Calculations on Au7Ag2In2 in C2/m with GGA-PBEsol yield a calculated band gap of 0.00 eV. Calculations on RhPoAt in C2/m with rVV10 yield a bulk modulus of 37 GPa. With HSE, we obtain for substitutional titanium on the chromium site in Cr2MgTe4 in I4_1/amd, no. 141 (1 in 8) (remark: doubtful: it includes the strain energy of another functional's geometry) a substitution energy of -0.85 eV. Calculations on Li substituting for Mg in MgZn2O3 in P21/m (1 in 4) with r²SCAN yield a lattice constant a of 5.181 Å, a lattice constant b of 2.998 Å, a lattice constant c of 7.344 Å, a mean distance from the doped site to its 6 nearest neighbours of 2.149 Å and a change in volume per atom of -1.012 %. With HSE, we obtain for Ba2LiN4Re in P2_1/m, no. 11 a lattice constant a of 6.524 Å, a lattice constant b of 5.986 Å, a lattice constant c of 7.511 Å and a β of the conventional cell of 110.0 °. In the lab, it shows a = 6.51, b = 5.989, c = 7.374 Å (single crystal, single-crystal X-ray diffraction, on the paper's own axes). Calculations on substitutional molybdenum on the aluminum site (site 1 of 3) in aluminum tetraoxycarbide in Cmc2_1, no. 36 (1 in 24) with GGA-PBEsol yield a net spin moment of the cell of 1 μB. Calculations on Pd3Ni in P4/mmm with r²SCAN yield a lattice constant a of 2.748 Å and a lattice constant c of 7.386 Å. With GGA-PBEsol, we obtain for CGe5Si6 in C2, no. 5 (remark: doubtful: the gap is so narrow that the bands may be crossed or inverted) a calculated band gap of 0.07 eV. Calculations on substitutional gold on the aluminum site (site 1 of 2) in D022 tantalum trialuminide (1 in 27) with OFR2 (remark: doubtful: it includes the strain energy of another functional's geometry) yield a substitution energy of 0.64 eV. With GGA-PBEsol, we obtain for a (100) slab of Li2RaSe4Sn in I-42m, no. 121 (10.7 Å film) a calculated smallest direct gap of 1.867 eV. With HSE, we obtain for Ba2IrGaN in P4/mmm (remark: doubtful: the cell's symmetry or starting geometry may have kept it from a lower structure) a density of states within about 0.4 eV of the Fermi level of 0.497 states/eV per atom. With TASK, we obtain for BrPoSb in P3m1, no. 156 a mean electron effective mass of 0.15 m_e.